Simulation summary

| Formula | Symmetry | Case | Functional | Remark | Enthalpy of formation [eV per atom] | observed |
|---|---|---|---|---|---|---|
| Sb$_{2}$Te$_{3}$ | No. 166 | - | r2SCAN | doubtful: it includes the strain energy of another functional's geometry | -0.1 | formation enthalpy = -56.5 kJ/mol (rhombohedral, 298 K) |
| tin zinc oxide Sn$_{3}$ZnO$_{4}$ | No. 107 | - | PBE+D3(BJ) | - | -1.3 | - |
| Fe3Ni2 | Fmmm | - | PBEsol | - | 0.0 | - |
| Sb2SSeTe | Pm | - | PBEsol+D3(BJ) | doubtful: it includes the strain energy of another functional's geometry | -0.2 | - |
| Y$_{4}$S$_{3}$O$_{3}$ | No. 30 | - | PBEsol | - | -2.7 | - |
| ordered In$_{0.125}$Ga$_{0.875}$Se | No. 111 | - | PBEsol | - | -0.4 | - |
| palladium sulfide PdS$_{2}$ | No. 61 | - | PET-OMAD-S (machine-learned potential) | - | -0.3 | formation enthalpy = -81.2 kJ/mol (298 K) |
| ordered Si$_{1.5}$Ge$_{0.5}$C | No. 119 | - | PBEsol | - | 0.1 | - |
| magnesium zinc cadmium oxide MgZnCdO$_{3}$ | No. 8 | - | MACE-MPA-0 (machine-learned potential) | - | -1.8 | - |
| titanium cobalt gold germanide Ti$_{2}$CoAuGe$_{2}$ | No. 31 | - | MACE-MPA-0 (machine-learned potential) | - | -0.5 | - |
| ordered AlAs$_{0.25}$Sb$_{0.75}$ | No. 8 | - | PBEsol | - | -0.2 | - |
| ordered RuGe$_{0.5}$Si$_{0.5}$ | No. 123 | - | rVV10 | doubtful: it includes the strain energy of another functional's geometry | -0.3 | - |
| Pt$_{5}$Au$_{3}$ intermetallic | No. 139 | - | PBE | - | 0.1 | - |
| ordered Mg$_{0.5}$Zn$_{0.5}$Se | No. 160 | - | PBEsol+D3 | - | -0.9 | - |
| TaSn$_{2}$S$_{3}$Se$_{3}$ | No. 8 | atomically thin sheet, 1L | PET-OMAD-S (machine-learned potential) | doubtful: it includes the strain energy of another functional's geometry | -0.5 | - |
| zirconium telluride ZrTe$_{2}$ | No. 164 | - | PBE+D3(BJ) | - | -0.9 | formation enthalpy = -294.1 kJ/mol (powder, 298.15 K, fluorine combustion calorimetry) |
| BiSbTe$_{3}$ | No. 160 | - | PET-OMat-S+D3(BJ) (machine-learned potential) | - | -0.2 | - |
| HgZnSeTe | No. 160 | - | PBEsol | - | -0.3 | - |
| HfSeTe | P3m1 | - | PBE+D3(BJ) | - | -1.1 | - |
| ordered SnS$_{0.75}$Se$_{0.25}$ | No. 6 | atomically thin sheet, 1L | rev-vdW-DF2 | - | -0.5 | - |
| GaInO3 | R-3 | - | SevenNet-0 (machine-learned potential) | - | -1.7 | - |
| lanthanum lutetium oxide La$_{3}$LuO$_{6}$ | No. 148 | - | PBE | - | -3.5 | - |
| Li$_{2}$ClF | No. 123 | - | SevenNet-l3i5 (machine-learned potential) | - | -2.3 | - |
| GaAlNP | No. 160 | - | PBEsol | doubtful: it includes the strain energy of another functional's geometry | -0.5 | - |
| yttrium scandium niobium oxide YScNb$_{2}$O$_{8}$ | No. 3 | - | r2SCAN | doubtful: it includes the strain energy of another functional's geometry | -3.4 | - |
| magnesium hafnium oxide MgHf$_{2}$O$_{5}$ | No. 63 | - | LDA | doubtful: it includes the strain energy of another functional's geometry | -3.6 | - |
| GeSiO4 | C2221 | - | WC | doubtful: it includes the strain energy of another functional's geometry | -2.1 | - |
| CrVO4-type InPO$_{4}$ | No. 63 | - | PBEsol | - | -2.1 | - |
| LuAl$_{3}$ intermetallic | No. 194 | - | BLYP | doubtful: it includes the strain energy of another functional's geometry | -0.4 | - |
| rhombohedral Bi2Se3 | R-3m | - | SevenNet-l3i5+D3(BJ) (machine-learned potential) | - | -0.4 | formation enthalpy = -33.9 kcal/mol (298 K, vapour pressure) |
| marcasite FeTe$_{2}$ | - | - | r2SCAN | doubtful: it includes the strain energy of another functional's geometry | -0.1 | formation enthalpy = -17.3 kcal/mol, or -0.25 eV/atom (ε, 298 K) |
| hafnium tin oxide HfSn$_{3}$O$_{8}$ | No. 12 | - | SCAN | doubtful: it includes the strain energy of another functional's geometry | -2.4 | - |